Simulation summary

At the HSE06 hybrid DFT level, the (100) surface plane of nickel hafnium arsenide (NiHfAs₂) (No. 129) (9.5-Å-thick slab) shows a computed band gap of 0.00 eV.

According to HSE06 hybrid DFT, the (112̄0) surface plane of potassium sodium copper telluride (KNaCu₂Te₂) (No. 164) (11.0-Å-thick slab) has a computed band gap of 2.13 eV.

At the HSE06 hybrid DFT level, 3R-CuCNS shows a computed band gap of 3.53 eV. As measured, it has an optical gap of 3.6 eV (β, p-type, absorption edge at 345 nm, diffuse reflectance).

At the DFT-LDA level, the (101̄0) surface plane of ruthenium zinc silicide (RuZn₂Si) (No. 194) (10.3-Å-thick slab) shows a computed band gap of 0.00 eV.

At the HSE06 hybrid DFT level, MoGe₂O₆(001) surface (No. 15) (10.6-Å-thick slab) shows a computed band gap of 2.03 eV.

At the HSE06 hybrid DFT level, intermetallic AlTaNbW₅ (No. 6) shows a computed band gap of 0.00 eV.

According to HISS, the (001) surface of CrRh2Te4 (C2/m) (11.8 Å film) has a computed band gap of 0.00 eV.

According to GGA-PBEsol, C54 RuAl₂(100) surface (8.2-Å-thick slab) has a computed band gap of 0.00 eV. In experiments on bulk RuAl2 (Fddd), the band gap is 0.3 eV (polycrystal, 95% dense, Arrhenius fit of resistivity above 500 K).